Computed values

Crystal, Space group, Case, Functional, Remark, Result, measured
trigonal Cd2HgS4Zn, P3m1, -0.8% (0001) biaxial strain, TPSS, -, calculated energy gap 0.8 eV, -
trigonal Ge3S2Te, P-3m1, -, DFT-LDA, -, wavenumber of the lowest-lying optical phonon at the Brillouin zone centre (negative if imaginary) -123.4 cm⁻¹, -
ScSbSe2Te, R3m, +1.5% uniaxial strain along [1-100], PBE+D3(BJ), -, hole effective mass m_h* harmonically averaged over directions 0.466 m₀; strain energy 1.189 meV atom⁻¹; uniaxial stress (tension positive) 0.989 GPa, -
rhombohedral Co4Fe2PbSi, R-3m, -, r2SCAN+rVV10, doubtful: it includes the strain energy of another functional's geometry, formation energy from the elements 0.0 eV atom⁻¹, -
cubic GeSiTa6, Pm-3, +2% (001) biaxial strain, r²SCAN, -, ρ_calc 14.25 g/cm³; mean distance to the closest neighbouring atom 2.635 Å; shortest Ge–X distance (X in the first shell) 2.858 Å; largest Ge–ligand distance in the first coordination shell 2.922 Å; lattice strain Δd/d_0 of the (001) planes -1.378 %, -
RbTlO, P4/nmm, -, SevenNet-l3i5+D3(BJ) (machine-learned potential), -, wavenumber of the lowest-lying optical phonon at the Brillouin zone centre (negative if imaginary) 26.43 cm⁻¹, -
rhombohedral lithium ferrophosphate (LiFePO4), R-3, +1.5% (0001) biaxial strain, GGA-PBE, not the ground state, net magnetization 0.0 μ_B/atom, "unstrained LiFePO4 (orthorhombic olivine, Pnma): saturation moment per atom 0.6286 μB (single crystal, in a saturating field, 5 K, pulsed-field magnetization)"
hexagonal close-packed nickel, -, [1-100] axis strained uniaxially by +1.6%, GGA-PBEsol, -, density of electronic states g(E) within roughly 0.2 eV on either side of the Fermi level 2.034 states/eV per atom; near-E_F spin polarization -83.41 %; max. atomic spin moment m_s 0.644 μ_B; strain energy 2.278 meV atom⁻¹; uniaxial stress (tension positive) 4.224 GPa, "unstrained Ni (Fm-3m): ordered moment 0.62 μB (for Ni, neutron scattering)"
tetragonal F4NbS2Ta, P4/mmm, [100] axis strained uniaxially by -1%, CHGNet 0.3.0 (machine-learned potential), -, strain energy 1.810 meV atom⁻¹; uniaxial stress (tension positive) -2.627 GPa, -
tetragonal Fe2MnNi9, P4/mmm, +0.5% (001) biaxial strain, MACE-MPA-0 (machine-learned potential), -, strain energy 0.480 meV atom⁻¹; mean in-plane normal stress in the tension-positive convention 1.351 GPa, -
triclinic GeS3SeSn, P1, [001] axis strained uniaxially by -1%, GGA-PBEsol, -, a 5.709 Å; length of lattice vector b 5.814 Å; length of lattice vector c 6.167 Å; ρ_calc 3.869 g/cm³; mean distance to the closest neighbouring atom 2.286 Å; shortest Sn–X distance (X in the first shell) 2.421 Å, -
trigonal HgMgS3Zn, P3m1, -2.4% (0001) biaxial strain, GGA-PBEsol, -, lattice strain Δd/d_0 of the (0001) planes 1.981 %, -
trigonal Cd3MgO4, P3m1, -, DFT-LDA, -, atomic volume 15 Å^3/atom, -
hexagonal MgO3Zn2, P63mc, -, GGA-PBE, -, calculated energy gap 1.3 eV, "MgO3Zn2 (alloy, P63mc): band gap 3.99 eV (film, optical transmission)"
BiGeSbSe4, -, "2D sheet, biaxial in-plane strain ε = -1.2%", r²SCAN, doubtful, ionization potential 5.7 eV, -
monoclinic O8Si3Ti, C2, 9 GPa, GGA-PBEsol, doubtful, average electron effective mass 5.05 m₀, -
Sc4Se3Te3, Cm, -, SevenNet-0 (machine-learned potential), doubtful: it includes the strain energy of another functional's geometry, formation energy from the elements -1.3 eV atom⁻¹, -
rhombohedral CrLa2NiO6, R-3, -, PBE+U, -, atomic volume 12 Å^3/atom, -
rhombohedral AlCl12K4Ta, R-3m, -, rev-vdW-DF2, doubtful: it includes the strain energy of another functional's geometry, formation energy from the elements -1.9 eV atom⁻¹, -
NiAl, P63/mmc, -, WC, -, density of electronic states g(E) within roughly 0.2 eV on either side of the Fermi level 0.323 states/eV per atom, -
monoclinic Pb5S4Se2Sn, C2/m, [010] axis strained uniaxially by +1.5%, GGA-PBE, -, a 22.16 Å; length of lattice vector b 4.346 Å; length of lattice vector c 7.390 Å; ρ_calc 7.150 g/cm³; mean distance to the closest neighbouring atom 3.002 Å; shortest Pb–X distance (X in the first shell) 2.995 Å, -
cubic sodium hexafluoroantimonate(V) (NaSbF6), Fm-3m, "uniaxial strain ∥ [110]: +1.6%, transverse dimensions constant", r²SCAN, -, average electron effective mass 0.95 m₀, -
orthorhombic As3BiCo2Ni2, Pmm2, 20 GPa, rev-vdW-DF2, -, density of electronic states g(E) within roughly 0.2 eV on either side of the Fermi level 0.562 states/eV per atom, -
CsCl-type LiPd, Pm-3m, -, GGA-PBE, -, C44 43.01 GPa; Poisson's ratio ν_H in the Hill approximation 0.324; longitudinal wave velocity of the polycrystalline aggregate 4.023 km s⁻¹; S-wave velocity of the polycrystalline material 2.053 km s⁻¹; Θ_D (elastic) 288.4 K, -